With PBEsol, we obtain for SnAu2Mg4 (R-3m, #166) (remark: without LO-TO splitting) an ω_max(Γ) of 268 cm⁻¹.

Calculations on Heusler GaCo2Ta with MACE-MPA-0 (machine-learned potential) yield a V/N of 13.0 Å³ per atom. When GaCo2Ta (Fm-3m) is measured, the volume is 12.99 Å³/atom (diffraction).

Calculations on a nanosheet of GeSSe (Pmm2, #25) (1-layer) with optB88-vdW (remark: doubtful) yield a conduction band minimum below the vacuum level of 4.23 eV.

With HSE06+D3(BJ), we obtain for a substitutional chlorine impurity at the sulfur site (next to 3 Sn) in SnHfS2Se2 (C2/m, #12) (1-in-8 replacement) (remark: doubtful: it includes the strain energy of another functional's geometry) a substitution energy of -0.01 eV.